RaOs$_{2}$B$_{2}$ (I4/mmm) by r2SCAN+rVV10 -> energy width of the hyperbolic regime 0.73 eV, C*$_{ab}$ 1, CIELAB L* 65, red–green coordinate a* 0.00, color coordinate b* 1, minimum plasma energy over polarizations 0.93 eV
BaAl(BO3)F2 (P-62c) by r2SCAN meta-GGA -> formation energy -3.45 eV per atom
LiAlSiS4 (C2) by r2SCANh -> atomic volume 20.8 Å3/atom
VReRhGa (F$\bar{4}$3m) by r2SCAN meta-GGA -> magnetization M 0.00 μ_B/atom
Nb$_{2}$In$_{7}$C (R$\bar{3}$m), wavelength: 633, thickness: 10 by PBEsol, from the optical spectrum -> free-carrier plasma frequency ω$_{p}$ 5.33 eV
Y$_{2}$(C$_{2}$O$_{4}$)$_{3}$ (C2/m) by HSE06 hybrid DFT -> formation energy -1.84 eV per atom
paracelsian (barium aluminum silicate) by r2SCAN meta-GGA -> magnetization M 0.00 μ_B/atom
PrPtAs (P6$_{3}$/mmc) by r2SCAN+rVV10 -> formation energy -1.39 eV per atom
PdIBr (P21/c) by HSE06+D3 -> formation energy -0.36 eV per atom
MgZnGa (P6$_{3}$mc) by DFT (PBEsol) -> magnetization M 0.00 μ_B/atom
trizinc tellurate (Zn$_{3}$TeO$_{6}$) (R3) by HSE06 hybrid DFT -> theoretical band-gap energy 3.33 eV
PbCuScS$_{3}$ (P2$_{1}$/m) by r2SCAN meta-GGA -> total (electronic + ionic) dielectric constant 47.2
Th$_{2}$AsON (P3m1) by r2SCAN+rVV10 -> atomic volume 19.8 Å3/atom
TlPbBi (P$\bar{6}$m2) by r2SCAN with spin-orbit coupling -> Fermi-surface-averaged spin splitting in r²SCAN 180 meV
Ba3Au (Immm) by r2SCAN meta-GGA -> magnetization M 0.00 μ_B/atom
PbCl2-type calcium difluoride by r2SCAN meta-GGA -> pressure coefficient dν/dP of the highest optical mode at Γ 4.62 cm⁻¹ per GPa, −∂ln ω/∂ln V of the highest-frequency phonon at Γ 0.92, pressure coefficient of the highest-frequency Raman-active mode 6.89 cm⁻¹ per GPa, lowest Grüneisen coefficient of Brillouin-zone-centre vibrations with frequencies exceeding 50 cm⁻¹ 0.14, hydrostatic bulk modulus 85 GPa, highest zone-centre vibrational wavenumber excluding the longitudinal-optical (LO) shift 426 cm-1 [measured: CaF2 (fluorite, Fm-3m): highest zone-centre phonon = 320 cm⁻¹ (Raman spectroscopy)]